HSE06+D3(BJ) predicts that Ti3SeTe5 [P3m1, #156] has a calculated band gap of 0.00 eV.

Measurements on unstrained In3GaAs4 (alloy, F-43m) find a band gap of 0.57 eV (13 K, photoluminescence). HSE gives famatinite-type In3GaAs4 [I-42m] (+3% uniaxial strain along [001], other dimensions held) a calculated band gap of 0.30 eV.

GFN1-xTB (tight binding) gives ZrNbSe4 [P2/m, #10] (remark: doubtful: it relaxed to a cell whose proportions differ from the given one's by over 8%) a calculated band gap of 0.00 eV.

evGW0@r2SCAN predicts that C5H6N2O5 [P-1, #2] (under 4 GPa pressure) has a calculated band gap of 4.97 eV.

GGA-PBEsol gives CuAu-type RhMn (same cell size and shape as PtMn) a calculated band gap of 0.00 eV.

GW (G0W0 from r2SCAN) predicts that Cu4ZrSnO6 [Cm, #8] has a calculated band gap of 0.62 eV.

optB88-vdW gives Sc2Te2S [R-3m, #166] a calculated band gap of 0.00 eV.

GLLB-SC gives orthorhombic perovskite strontium zirconate [Pnma, #62] (+3% isotropic strain within the (100) plane) a calculated band gap of 6.52 eV.